- YSc2GaN4 [I4/mmm]: MACE-MPA-0 (machine-learned potential) bulk modulus 176 GPa
- Mo2Al2Cu [#107]: DFT-PBEsol density of states within about 0.2 eV of the Fermi level 0.665 states/eV per atom
- MoReSe4 [#187], at a pressure of 3 GPa: PBE+D3(BJ) volume 18.5 Å³ per atom
- MoW2Se9 [#65]: PET-MAD-S 1.6 (machine-learned potential) shear modulus (Hill average) 23.53 GPa, Young's modulus (Hill average) 63.02 GPa
- RhCo [Imma]: DFT-PBE (remark: doubtful: a missing or small moment may come from starting with too little spin, or none) density of states within about 0.4 eV of the Fermi level 1.745 states/eV per atom
- AlSb [#216], under biaxial strain of -1.5% in the (001) plane: DFT-PBEsol theoretical band gap 1.01 eV [experiment: unstrained AlSb (F-43m): band gap 1.68 eV (27 K)]
- TiSiC2 [#156], under biaxial strain of +1.6% in the (11-20) plane: MACE-MPA-0 (machine-learned potential) energy relative to the unstrained cell 4.501 meV/atom, mean in-plane stress, positive in tension 3.977 GPa
- MnNbAs2 [#164]: PET-OMat-S (machine-learned potential) shear modulus (Hill average) 71.23 GPa, Young's modulus (Hill average) 173.3 GPa, elastic constant C11 149.8 GPa, elastic constant C12 55.52 GPa, elastic constant C13 82.50 GPa, elastic constant C33 194.9 GPa
- NaBiO2 [R-3m]: MACE-MPA-0 (machine-learned potential) bulk modulus 61 GPa
- LiNbO3 [#12], +1.6% strain along [010], no Poisson relaxation: rev-vdW-DF2 theoretical smallest direct gap 3.582 eV [experiment: unstrained LiNbO3 (R3c): smallest direct gap 3.8 eV (single crystal, optical absorption)]
- ordered Zn0.25Cd0.75O [#215], under biaxial strain of -1% in the (111) plane: PET-OMat-S (machine-learned potential) energy relative to the unstrained cell 1.545 meV/atom, mean in-plane stress, positive in tension -1.551 GPa
- ScTaO4 [#4]: DFT-PBE shortest distance from O to its first shell of neighbours 1.958 Å, longest distance from O to its first shell of neighbours 2.237 Å
- CdMg3O4 [Cm]: SevenNet-0 (machine-learned potential) volume 13.4 Å³ per atom
- ordered Hg0.5Mg0.5Se [#160]: DFT-PBE theoretical band gap 0.26 eV
- ordered Mg0.6Zn0.4O [#166], at a pressure of 4 GPa: DFT (LDA) volume 9.1 Å³ per atom
- MgGeSn4O6 [#99], at a pressure of 4.5 GPa: rev-vdW-DF2 (remark: doubtful: the gap is so narrow that the bands may be inverted) mean electron mass 0.27 electron masses
- CdZn2O3 [#156]: DFT-PBE volume 13.6 Å³ per atom
- AgScF4 [#166], cell parameters taken from NaScF4: rSCAN theoretical smallest direct gap 3.006 eV
- orthorhombic RbH2PO4: HSE06@PBE theoretical smallest direct gap 6.925 eV
- HfNiSi2 [Pmn21], +1.5% biaxial strain in the (001) plane: CHGNet 0.3.0 (machine-learned potential) volume 14.5 Å³ per atom
- BeAu4O6 [R-3m]: DFT-PBE lattice constant a 6.824 Å, lattice constant c 12.50 Å, density 8.825 g/cm³, mean distance to the nearest neighbour 1.989 Å
- DyY [#221]: DFT (LDA) (remark: not the ground state) density of states within about 0.2 eV of the Fermi level 6.168 states/eV per atom, mean Fermi velocity 0.799 10⁵ m/s, spin polarisation near the Fermi level -61.60 %, largest spin moment on one atom 4.622 μB, energy relative to the P-6m2 structure 110.1 meV/atom
- ordered Ta0.5Nb0.5N [#12], at a pressure of 6 GPa: DFT-r2SCAN density of states within about 0.2 eV of the Fermi level 0.297 states/eV per atom
- ordered Hg0.5Zn0.5Te [#156]: PET-OMat-S (machine-learned potential) (remark: without LO-TO splitting) top optical phonon 161 cm⁻¹